First-principles data

BiLuO$_4$ in No. 15 was studied in DD-r²SCANH, where its calculated smallest direct gap equals 2.422 eV.
Within HSE, β-Ti$_4$Bi$_2$O$_{11}$ is found to have a calculated smallest direct gap of 4.033 eV.
beta-SrBr$_2$ in No. 225 was studied in HSE, where its calculated smallest direct gap equals 5.666 eV.
Li$_2$Rb$_2$GeO$_4$ in No. 12 was studied in TASK, where its calculated smallest direct gap equals 4.659 eV.
ScNaS$_2$ in No. 160 (cell parameters taken from NaAlS$_2$) was studied in GGA-PBEsol, where its calculated smallest direct gap equals 2.049 eV.
ZrHf$_2$SiO$_8$ in No. 121 (cell parameters taken from Hf$_2$ZrGeO$_8$) was studied in HSE, where its calculated smallest direct gap equals 5.835 eV.
Hg$_2$MgSSe$_2$ in No. 36 was studied in HSE, where its calculated smallest direct gap equals 1.290 eV.
LaSbO$_4$ in No. 88 was studied in vdW-DF-cx, where its calculated smallest direct gap equals 2.409 eV.
Within HSE, HgBe$_2$SSe$_2$ in No. 36 is found to have a calculated smallest direct gap of 2.854 eV.
GaInPSb in No. 17 was studied in r²SCAN (remark: doubtful: the gap is so narrow that the bands may be crossed or inverted), where its calculated smallest direct gap equals 0.112 eV.
Within HSE, Cd$_4$HgSTe$_4$ in No. 160 is found to have a calculated smallest direct gap of 0.716 eV.
Within r²SCAN, KMg4Sb3 in R-3m (+3% biaxial strain in the (0001) plane, other dimensions held) is found to have a calculated smallest direct gap of 0.961 eV.
TaLaMg$_2$O$_6$ in No. 148 was studied in HSE, where its calculated smallest direct gap equals 5.890 eV.
tellurantimony (Sb$_2$Te$_3$) (+0.8% uniaxial deformation along [1-100]) was studied in r²SCAN+D3(BJ), where its calculated smallest direct gap equals 0.265 eV.
Within GGA-PBEsol, Cu2CdSiS2Se2 in Fmm2 (at 2 GPa) is found to have a calculated smallest direct gap of 0.828 eV.
Within HSE06+D3(BJ), CuInSe2 in Pm (at 0.5 GPa) is found to have a calculated smallest direct gap of 0.930 eV. Measurements on CuInSe2 (chalcopyrite, I-42d) at ambient pressure find a band gap of 0.99 eV.
Within r²SCAN, Fr5HF4 in I4/m is found to have a calculated smallest direct gap of 3.775 eV.
Within B3LYP, Ga$_4$AsPSb$_2$ in No. 82 is found to have a calculated smallest direct gap of 0.976 eV.
Zn2Ga2O5 in R3m was studied in TASK, where its calculated smallest direct gap equals 2.646 eV.
BAl$_3$N$_3$P in No. 38 was studied in HSE, where its calculated smallest direct gap equals 1.652 eV.
Within HSE, PbCa$_4$Te$_5$ in No. 139 (external pressure of 1 GPa) is found to have a calculated smallest direct gap of 1.693 eV.
AgNa$_2$P in No. 63 was studied in TASK, where its calculated smallest direct gap equals 1.684 eV.
weberite Sr$_2$Sb$_2$O$_7$ was studied in HSE, where its calculated smallest direct gap equals 3.641 eV.
Zn$_3$MgO$_4$ in No. 115 (cell parameters taken from CdZn$_3$O$_4$) was studied in revTPSS, where its calculated smallest direct gap equals 0.978 eV. As measured, Mg0.25Zn0.75O (alloy, wurtzite, P63mc) has a band gap of 3.8 eV (film, 300 K, optical absorption).
CdLiNaO$_2$ in No. 156 was studied in DD-RSH-CAM, where its calculated smallest direct gap equals 3.455 eV.
Within B1WC, AsPO4 in Cmcm is found to have a calculated smallest direct gap of 5.548 eV.
Within BLYP, ScSbS3 in R3c is found to have a calculated smallest direct gap of 1.431 eV.
wurtzite MgTe in No. 186 was studied in DD-PBE0, where its calculated smallest direct gap equals 3.682 eV. In the lab, MgTe (P63mc) shows a band gap of 3.49 eV (β, wurtzite, direct).
MoBa$_3$O$_6$ in No. 12 (+1% (010) biaxial strain) was studied in HSE, where its calculated smallest direct gap equals 3.678 eV.
Within HSE12s+SOC, wolframite-type TaScO$_4$ (-3% uniaxial deformation along [010]) is found to have a calculated smallest direct gap of 6.173 eV, an energy difference ΔE with respect to the unstrained lattice of 6.372 meV per atom and a uniaxial stress (tension positive) of -5.918 GPa.
Zr$_2$PtS$_3$Te$_3$ in No. 8 was studied in HISS, where its calculated smallest direct gap equals 0.790 eV.
Within GGA-PBEsol, KCuH2 in C2/m (+2% uniaxial strain along [001]) is found to have a calculated smallest direct gap of 1.421 eV.